{"formula": "FePtGe2", "sg": "P21/m", "xc": "r²SCAN", "largest atomic moment [μB]": 2.04, "magnetisation [T]": 0.00, "size of the spin polarisation at Fermi level [%]": 0.0, "lead of parallel spins over the best other order [meV per magnetic atom]": -117}
{"formula": "ordered VI0.5Br2.5", "sg": "Cm", "xc": "r2SCAN+U", "remark": "the magnetic order is undecided", "largest atomic moment [μB]": 1.88, "magnetisation [T]": 0.19, "lead of parallel spins over the best other order [meV per magnetic atom]": 0.0}
{"formula": "MnTiCl5", "sg": "I41/a", "xc": "r2SCAN+U", "remark": "the magnetic order is undecided", "largest atomic moment [μB]": 4.46, "magnetisation [T]": 0.26, "lead of parallel spins over the best other order [meV per magnetic atom]": -1}
{"formula": "K5Ni2O6", "sg": "C2/m", "xc": "r²SCAN", "largest atomic moment [μB]": 1.87, "magnetisation [T]": 0.00, "lead of parallel spins over the best other order [meV per magnetic atom]": -4}
{"formula": "gadolinium(III) chloride", "sg": "Cmcm", "xc": "r²SCAN", "largest atomic moment [μB]": 6.96, "magnetisation [T]": 0.80, "lead of parallel spins over the best other order [meV per magnetic atom]": 0.0, "experiment": "GdCl3 (P63/m): saturation magnetisation = 0.845 T (maximum (low-temperature limit) value)"}
{"formula": "CsMo2O2(PO4)(P2O7)", "sg": "P2/c", "xc": "r2SCAN+U", "largest atomic moment [μB]": 0.43, "magnetisation [T]": 0.00, "lead of parallel spins over the best other order [meV per magnetic atom]": -5}
{"formula": "double perovskite La2CoFeO6", "sg": "P21/c", "xc": "r²SCAN", "largest atomic moment [μB]": 3.75, "magnetisation [T]": 0.00}
{"formula": "CuVO3", "sg": "Im-3", "xc": "r²SCAN", "largest atomic moment [μB]": 0.53, "magnetisation [T]": 0.00, "size of the spin polarisation at Fermi level [%]": 100}
{"formula": "ZnCoGeS4", "sg": "I-42m", "xc": "r²SCAN", "largest atomic moment [μB]": 2.22, "magnetisation [T]": 0.00, "lead of parallel spins over the best other order [meV per magnetic atom]": -120}
{"formula": "ZrMnIr2", "sg": "Fm-3m", "xc": "GGA-PBEsol", "largest atomic moment [μB]": 3.79, "magnetisation [T]": 0.91, "size of the spin polarisation at Fermi level [%]": 24, "lead of parallel spins over the best other order [meV per magnetic atom]": 23}
{"formula": "LiFe4CrO8", "sg": "C2/m", "xc": "r2SCAN+U", "largest atomic moment [μB]": 3.95, "magnetisation [T]": 0.24, "lead of parallel spins over the best other order [meV per magnetic atom]": -225, "experiment": "Li0.5Fe2Cr0.5O4 (alloy, spinel): saturation moment per atom = 0.231 μB"}
{"formula": "NaMn2SbTe", "sg": "I41md", "xc": "r2SCAN+rVV10", "largest atomic moment [μB]": 4.15, "magnetisation [T]": 0.00, "lead of parallel spins over the best other order [meV per magnetic atom]": -357}
{"formula": "Sr4ThRu3O12", "sg": "P21/c", "xc": "r²SCAN", "largest atomic moment [μB]": 1.13, "magnetisation [T]": 0.26, "lead of parallel spins over the best other order [meV per magnetic atom]": 32}
{"formula": "CaLaMnO4", "sg": "I4mm", "xc": "r2SCAN+U", "remark": "the magnetic order is undecided", "largest atomic moment [μB]": 3.34, "magnetisation [T]": 0.52, "size of the spin polarisation at Fermi level [%]": 100, "lead of parallel spins over the best other order [meV per magnetic atom]": 1}
{"formula": "orthorhombic silver difluoride", "xc": "r²SCAN", "largest atomic moment [μB]": 0.48, "magnetisation [T]": 0.00, "lead of parallel spins over the best other order [meV per magnetic atom]": -53, "experiment": "ordered moment = 0.7 μB (for Ag)"}
{"formula": "KMnO2", "sg": "Pna21", "xc": "r2SCAN+U", "largest atomic moment [μB]": 3.19, "magnetisation [T]": 0.00, "lead of parallel spins over the best other order [meV per magnetic atom]": -8}
{"formula": "ordered Ba0.5Ca0.5MnAs2", "sg": "Pmn21", "xc": "r²SCAN", "largest atomic moment [μB]": 3.89, "magnetisation [T]": 0.00, "lead of parallel spins over the best other order [meV per magnetic atom]": -481}
{"formula": "Ac6CoInGa", "sg": "Immm", "xc": "r²SCAN", "largest atomic moment [μB]": 1.36, "magnetisation [T]": 0.00, "size of the spin polarisation at Fermi level [%]": 0.0, "lead of parallel spins over the best other order [meV per magnetic atom]": -10}
{"formula": "EuNbB4", "sg": "Cmmm", "xc": "r²SCAN", "largest atomic moment [μB]": 6.42, "magnetisation [T]": 0.00, "size of the spin polarisation at Fermi level [%]": 0.0, "lead of parallel spins over the best other order [meV per magnetic atom]": -5}
{"formula": "Cs2NiO3", "sg": "C2/c", "xc": "r²SCAN", "largest atomic moment [μB]": 1.86, "magnetisation [T]": 0.00, "lead of parallel spins over the best other order [meV per magnetic atom]": -4.7}
{"formula": "Mn3B10", "sg": "P2/m", "xc": "r²SCAN", "remark": "the magnetic order is undecided", "largest atomic moment [μB]": 0.76, "magnetisation [T]": 0.08, "size of the spin polarisation at Fermi level [%]": 2}
{"formula": "FeHfCl6", "sg": "P-31c", "xc": "r2SCAN+U+rVV10", "remark": "the magnetic order is undecided", "largest atomic moment [μB]": 3.61, "magnetisation [T]": 0.00, "lead of parallel spins over the best other order [meV per magnetic atom]": 0.0}
{"formula": "Cs3FeSe3", "sg": "P-1", "xc": "r2SCAN+rVV10", "largest atomic moment [μB]": 3.56, "magnetisation [T]": 0.00, "lead of parallel spins over the best other order [meV per magnetic atom]": -144.1}
{"formula": "MnUSnO6", "sg": "P312", "xc": "r2SCAN+U", "largest atomic moment [μB]": 4.12, "magnetisation [T]": 0.52, "lead of parallel spins over the best other order [meV per magnetic atom]": 6.5}
{"formula": "Cs2CrI4", "sg": "P4/mmm", "xc": "r²SCAN", "largest atomic moment [μB]": 3.70, "magnetisation [T]": 0.00, "lead of parallel spins over the best other order [meV per magnetic atom]": -4}
{"formula": "CuF4", "sg": "Cmce", "xc": "r²SCAN", "largest atomic moment [μB]": 0.53, "magnetisation [T]": 0.00, "size of the spin polarisation at Fermi level [%]": 0.0, "lead of parallel spins over the best other order [meV per magnetic atom]": -49}
{"formula": "NaCoS2", "sg": "I4/mcm", "xc": "r²SCAN", "largest atomic moment [μB]": 2.31, "magnetisation [T]": 0.00, "size of the spin polarisation at Fermi level [%]": 0.0, "lead of parallel spins over the best other order [meV per magnetic atom]": -182}
{"formula": "Fe5CoP3", "sg": "Ama2", "xc": "r²SCAN", "largest atomic moment [μB]": 2.44, "magnetisation [T]": 1.01, "size of the spin polarisation at Fermi level [%]": 50, "lead of parallel spins over the best other order [meV per magnetic atom]": 27}
{"formula": "Li-aegirine (LiFeSi2O6)", "sg": "C2/c", "xc": "r²SCAN", "largest atomic moment [μB]": 3.90, "magnetisation [T]": 0.00, "lead of parallel spins over the best other order [meV per magnetic atom]": -11}
{"formula": "VCr2C2", "sg": "Cmcm", "xc": "r²SCAN", "largest atomic moment [μB]": 1.83, "magnetisation [T]": 0.00, "size of the spin polarisation at Fermi level [%]": 0.0, "lead of parallel spins over the best other order [meV per magnetic atom]": -117}
{"formula": "Ca2LuRuO6", "sg": "P1", "xc": "r²SCAN", "largest atomic moment [μB]": 1.56, "magnetisation [T]": 0.00, "lead of parallel spins over the best other order [meV per magnetic atom]": -20.9}
{"formula": "TlFeBr3", "sg": "Pnma", "xc": "r2SCAN+U+rVV10", "largest atomic moment [μB]": 3.61, "magnetisation [T]": 0.00, "lead of parallel spins over the best other order [meV per magnetic atom]": -2}